At the N12-SX level, a sheet of WMo2Se4Te2 (space group Cm) (2 layers) shows a theoretical minimum direct band gap of 1.276 eV.
At the DFT (r2SCAN) level, the (10-10) surface of CdSn3Se4 (space group R-3m) (3.6 Å film) shows a theoretical minimum direct band gap of 0.279 eV.
At the HISS+SOC level, the (100) surface of BaCdBiF (space group P4/nmm) (9.3 Å film) shows a theoretical minimum direct band gap of 0.797 eV.
According to hybrid DFT (HSE06), the (11-20) surface of Ge2STe (space group R3m) (6.0 Å film) has a theoretical minimum direct band gap of 0.954 eV.
At the HISS level, the (010) surface of Ge5Si (space group P21/m) (4.0 Å film, hydrogen-capped) shows a theoretical minimum direct band gap of 3.073 eV.
According to DFT (PBEsol), a Ga3BN3P(11-20) slab (space group P3m1) (7.9 Å film) has a theoretical minimum direct band gap of 1.014 eV.
According to DFT (PBEsol), the (110) surface of BaSrZnP2 (space group Cmc21) (8.2 Å film) has a theoretical minimum direct band gap of 1.291 eV.
At the PBEsol+D3 level, Ca2ZnNAs (space group P21/m) shows a theoretical minimum direct band gap of 0.883 eV.
At the EV93 level, an ultrathin sheet of PtTeSe4 (space group C2/m) (3 layers) (remark: doubtful: the gap is so narrow that the bands may be crossed or inverted) shows a theoretical minimum direct band gap of 0.170 eV.
According to HISS, a ScAgSe2(001) slab (space group P212121) (13.1 Å film) has a theoretical minimum direct band gap of 2.229 eV.
According to HISS, an ultrathin sheet of GaS2 (space group P-1) (3 layers) has a theoretical minimum direct band gap of 2.658 eV and a hole conductivity effective mass (directional harmonic mean) of 2.413 m0.
At the HSEsol level, an ultrathin sheet of indium(II) telluride (space group R-3m) (2 layers) shows a theoretical minimum direct band gap of 1.536 eV and a hole conductivity effective mass (directional harmonic mean) of 2.314 m0. When InTe (P63/mmc) is measured, the band gap is 2.1 eV (film, 1 layer, scanning tunnelling spectroscopy).
At the HSE12 level, a NaHgSe(010) slab (space group C2/m) (13.4 Å film) shows a theoretical minimum direct band gap of 2.743 eV.
At the HSEsol level, a Pb3Sn2Se2Te3(11-20) slab (space group R3m) (8.8 Å film) shows a theoretical minimum direct band gap of 1.232 eV.
According to hybrid DFT (HSE06), the (010) surface of Y2SSe2 (space group Immm) (11.2 Å film) has a theoretical minimum direct band gap of 2.261 eV.
According to r2SCAN+D3(BJ), a sheet of AsSBr (space group P21/m) (1 layer) has a theoretical minimum direct band gap of 1.897 eV.
According to hybrid DFT (HSE06), a LaCu2InO4(11-20) slab (space group P-3m1) (9.0 Å film) has a theoretical minimum direct band gap of 1.863 eV.
At the HSE06@PBE level, a lithium metastannate(100) slab (space group Cmc21) (15.1 Å film) shows a theoretical minimum direct band gap of 3.846 eV.
According to hybrid DFT (HSE06), a (110) film of Ga2PAs (about 10 Å thick) has a theoretical minimum direct band gap of 1.194 eV.
According to hybrid DFT (HSE06), potassium bismuth disulfide (space group P-3m1) has a theoretical minimum direct band gap of 2.434 eV. Measurements on KBiS2 (alloy, Fm-3m) find a band gap of 1.23 eV (diffuse reflectance).
At the BLYP level, the (101) surface of Rb2PdI6 (space group I4/m) (6.3 Å film) shows a theoretical minimum direct band gap of 0.586 eV.
At the DFT (PBEsol) level, a Mg2Zn3Se4Te(11-20) slab (space group R3m) (6.2 Å film) shows a theoretical minimum direct band gap of 2.141 eV.
At the optPBE-vdW level, an Ag2ZnIn2S5(010) slab (space group Cm) (6.0 Å film) (remark: doubtful: the gap is so narrow that the bands may be crossed or inverted) shows a theoretical minimum direct band gap of 0.293 eV.
At the hybrid DFT (HSE06) level, Zn3S2Te (space group P3m1) shows a theoretical minimum direct band gap of 1.200 eV.
According to DFT-LDA, an InGa2As2Sb(100) slab (space group Imm2) (8.4 Å film) has a theoretical minimum direct band gap of 0.995 eV.
At the GW (G0W0@r2SCAN) level, a Rb2Hg2SnI4(101) slab (space group I4/mmm) (6.3 Å film) shows a theoretical minimum direct band gap of 2.924 eV.
At the hybrid DFT (HSE06) level, an ordered Mg0.75Zn0.25O(100) slab (space group Imm2) (3.5 Å film) shows a theoretical minimum direct band gap of 3.772 eV.
According to HISS+SOC, the (100) surface of Be4CdTe5 (space group I-4m2) (8.1 Å film) has a theoretical minimum direct band gap of 2.808 eV.
According to hybrid DFT (HSE06), the (100) surface of NaAg4Cl5 (space group I4/mmm) (7.7 Å film) has a theoretical minimum direct band gap of 2.920 eV.
At the DFT (PBEsol) level, the (010) surface of Ag2Te2S (space group C2/m) (4.2 Å film) (remark: doubtful: the gap is so narrow that the bands may be crossed or inverted) shows a theoretical minimum direct band gap of 0.109 eV.
At the HSE12s level, a Sn5GeSe6(010) slab (space group C2/m) (12.5 Å film) shows a theoretical minimum direct band gap of 1.163 eV.
At the DFT-LDA level, a cubic potassium germanium fluoride(110) slab (11.6 Å film) shows a theoretical minimum direct band gap of 6.046 eV.